Simulation summary

NaLaO2 (sodium lanthanum oxide) (R-3m), (11-20)-oriented surface, t_film = 5.4 Å; SCAN; computed band-gap energy: 2.2 eV
SnGeBi4S8 (C2/m); r²SCAN+rVV10; computed band-gap energy: 0.7 eV
(110) CoNiGeSi surface (Pmm2), t_film = 4.4 Å; r²SCAN; computed band-gap energy: 0.0 eV
Sc2Sb2SeTe5 (Cm); GGA-PBE (remark: doubtful: so small a gap may close between the k-points); computed band-gap energy: 0.0 eV
HfTiO4 (hafnium titanate) (P21212), (010)-oriented surface, t_film = 7.6 Å; GGA-PBEsol; computed band-gap energy: 2.6 eV; vs expt.: HfTiO4 (orthorhombic, Pbcn): optical gap 3.42 eV (film, annealed, indirect allowed transition, XPS Hf:Ti 0.38:0.62, optical absorption)
Pt3ZnS5O (Amm2); WC; computed band-gap energy: 0.0 eV
(10-10) InGaS3 surface (R32), t_film = 3.7 Å; GGA-PBEsol; computed band-gap energy: 1.9 eV; vs expt.: bulk InGaS3 (P61): band gap 2.73 eV (imaging spectroscopic ellipsometry)
(10-11) T2-MgAl2C2 surface, t_film = 5.2 Å; r²SCAN; computed band-gap energy: 1.5 eV
Ba3GaN3, (0001) slab, thickness ≈ 8 Å, indices referred to the ordered cell; HSE; computed band-gap energy: 1.4 eV
BiSbSe2Te (R3m); PBE+D3(BJ); computed band-gap energy: 0.4 eV; vs expt.: BiSbSe2Te (tetradymite solid solution, R-3m): band gap 0.3 eV (77 K, scanning tunneling spectroscopy)
(100) Ga3PAs2 surface (Imm2), t_film = 5.9 Å; HSE06@PBE; computed band-gap energy: 0.8 eV
BiSbTe3 (P21/m), 2D sheet, 2 ML; r²SCAN+rVV10; computed band-gap energy: 0.6 eV
(110) α-copper indium diselenide surface, t_film = 4.1 Å; r²SCAN; computed band-gap energy: 1.6 eV; vs expt.: bulk CuInSe2 (chalcopyrite, I-42d): band gap 0.98 eV
HgZn3S4 (Cm); HSE06@PBE; computed band-gap energy: 2.3 eV
Al3P2As (I-4m2); HSE06@PBE; computed band-gap energy: 2.2 eV
monoclinic GaAlO3 (C2/m), (100) surface, 5.9 Å film; HSE06@PBE; computed band-gap energy: 5.0 eV; vs expt.: GaAlO3 (alloy, R-3c): band gap 6.45 eV (film, XPS energy-loss onset)